First-principles data

BaCaS2 (P63/mmc) was studied in DFT-HSE06, where its enthalpy of formation equals -2.26 eV/atom.
L12 FeNi<sub>3</sub> (Pm-3m) (under biaxial strain of +2.4% in the (001) plane) was studied in DFT-PBEsol, where its cell volume per atom equals 10.8 Å3/atom. When unstrained FeNi3 (Pm-3m) is measured, the volume is 11.14 Å³/atom (diffraction).
rhombohedral molybdenum disulfide was studied in r²SCAN+D3(BJ), where its cell volume per atom equals 17.8 Å3/atom. As measured, MoS2 (R3m) has a volume of 17.73 Å³/atom (diffraction).
Within DFT-r2SCAN, AgPtY (Cmcm) is found to have a calculated band gap of 0.00 eV.
Within AFQMC, Li<sub>2</sub>NaO<sub>3</sub> (R32) is found to have a cohesive energy of 3.418 eV/atom.
Within DFT-PBEsol, Mg<sub>2</sub>O<sub>6</sub>ScW (C2/m) is found to have an enthalpy of formation of -2.63 eV/atom.
BaInSr (F-43m) was studied in PET-MAD-S 1.6 (machine-learned potential), where its K<sub>0</sub> equals 16 GPa.
LuInSe2 (R-3m) was studied in DFT-r2SCAN, where its electron effective mass m* equals 1.09 m₀.
AsCa<sub>2</sub>Cl (P4/mmm) was studied in DFT-PBEsol, where its single-crystal elastic constant C44 equals 22.70 GPa, its Poisson's ratio (Voigt–Reuss–Hill average) equals 0.225, its polycrystalline longitudinal sound velocity equals 5.157 km/s, its v<sub>t</sub> (polycrystal) equals 3.071 km/s and its elastic Debye temperature θ<sub>D</sub> equals 347.1 K.
PtRhV<sub>2</sub> (P4/mmm) was studied in GAM, where its cell volume per atom equals 14.0 Å3/atom.
Mg4CuZn (I422) was studied in PET-OMat-S (machine-learned potential), where its cell volume per atom equals 18.9 Å3/atom.
Hg5SSeTe3 (Cm, #8) was studied in DFT-PBEsol, where its K<sub>0</sub> equals 46 GPa.
KRb3Tl2I6 (C2) was studied in DFT-r2SCAN, where its maximum zone-centre phonon frequency ω<sub>max</sub> of the modelled cell equals 103.7 cm-1 and its K<sub>2</sub>TlI<sub>3</sub>–Rb<sub>2</sub>TlI<sub>3</sub> mixing energy (Immm endmembers as reference) equals 0.814 meV atom⁻¹.
Within DFT-PBEsol, AsCd<sub>3</sub>ClI<sub>2</sub> (Pm) is found to have a v<sub>t</sub> (polycrystal) of 1.185 km/s and an elastic Debye temperature θ<sub>D</sub> of 122.0 K.
Within DFT-PBEsol, K<sub>2</sub>PdSe<sub>2</sub> (Immm) (remark: without LO-TO splitting) is found to have an ω<sub>max</sub>(Γ) of 236 cm-1.
Within r²SCAN+D4, F<sub>3</sub>O<sub>3</sub>Rb<sub>3</sub>Te (R3) (lattice parameters set to Cs<sub>3</sub>TeO<sub>3</sub>F<sub>3</sub> values) (remark: without LO-TO splitting) is found to have an ω<sub>max</sub>(Γ) of 748 cm-1.
Within r²SCAN+D3(BJ), F<sub>4</sub>O<sub>2</sub>Rb<sub>2</sub>Se (I4/mmm) is found to have a calculated minimum direct energy gap of 3.819 eV.
Within r²SCAN+rVV10, Cr<sub>3</sub>V<sub>2</sub> (I4/mmm) (under biaxial strain of +1% in the (110) plane) is found to have a density of states within about 0.2 eV of the Fermi energy of 0.646 states/eV per atom, a strain energy of 2.540 meV atom⁻¹ and an average in-plane stress (σ<sub>xx</sub> + σ<sub>yy</sub>)/2 (tensile > 0) of 3.238 GPa.
Cu<sub>3</sub>Ni (Fm-3m) was studied in PET-OMat-S (machine-learned potential), where its enthalpy of formation equals 0.04 eV/atom.
Au<sub>2</sub>P<sub>2</sub>Zr (P-3m1) was studied in OFR2, where its density of states within about 0.2 eV of the Fermi energy equals 0.142 states/eV per atom.
AgBrCl<sub>3</sub>In (P1) was studied in DFT-PBEsol, where its electron effective mass m* equals 0.48 m₀.
Within DSH, Mg<sub>5</sub>O<sub>6</sub>Zn (P-3m1) is found to have a calculated band gap of 7.01 eV.
AuBTi (Cmcm) was studied in DFT-PBEsol, where its density of states within about 0.2 eV of the Fermi energy equals 0.358 states/eV per atom, its Hill shear modulus equals 121.4 GPa, its isotropic Young's modulus in the Voigt–Reuss–Hill (VRH) scheme equals 304.8 GPa, its Poisson's ratio (Voigt–Reuss–Hill average) equals 0.255, its polycrystalline longitudinal sound velocity equals 5.676 km/s and its v<sub>t</sub> (polycrystal) equals 3.254 km/s.
Within r²SCAN+D3(BJ), Te<sub>4</sub>TiZr (P2/m) (under biaxial strain of +2.4% in the (100) plane) is found to have a lattice constant a of 6.515 Å, a cell parameter along the b axis of 3.980 Å, a unit-cell edge length c of 6.899 Å, a ρ of 6.030 g cm⁻³, an avg. NN distance r<sub>NN</sub> of 2.822 Å and a d<sub>min</sub>(Te–first shell) of 2.805 Å. Experiment gives Te4TiZr (P2/m) c = 6.55 Å (X-ray diffraction, on the paper's own axes).
CaMgS<sub>2</sub> (Cmcm) was studied in DFT-PBEsol, where its mean high-frequency relative permittivity equals 4.981 and its long-wavelength refractive index n<sub>∞</sub> averaged over polarisation directions equals 2.232.
Within DFT-HSE06, indium(I) iodide (Cmcm) is found to have a lattice constant a of 4.862 Å, a cell parameter along the b axis of 12.96 Å, a unit-cell edge length c of 4.901 Å, a ρ of 5.199 g cm⁻³ and an avg. NN distance r<sub>NN</sub> of 3.231 Å. Experimentally, it has a = 4.763, b = 12.781, c = 4.909 Å (diffraction, on the paper's own axes) and a density of 5.32 g/cm³.
Hg<sub>2</sub>S<sub>5</sub>Te<sub>2</sub>Zn<sub>5</sub> (R3m) was studied in DFT-HSE06, where its calculated band gap equals 0.65 eV.
Within DFT-r2SCAN, Sc3SbS3 (Cm) is found to have a ⟨d⟩ from the Sc site to its 4 NNs of 2.583 Å.
Within r²SCAN+D3(BJ), vanadium(II) bromide (P-3m1) is found to have a cell volume per atom of 25.6 Å3/atom.
Within DFT-r2SCAN, Cd<sub>2</sub>Hg<sub>2</sub>MgS<sub>5</sub> (R3m) is found to have an electron effective mass m* of 0.11 m₀.
Within HSEsol, AlMg (Pm-3m) (remark: without LO-TO splitting) is found to have an ω<sub>max</sub>(Γ) of 271 cm-1.
R-phase bismuth ferrite (under biaxial strain of -2% in the (10-10) plane) was studied in DFT-PBEsol, where its lowest zone-centre optic mode frequency (negative when imaginary) equals 89.77 cm-1.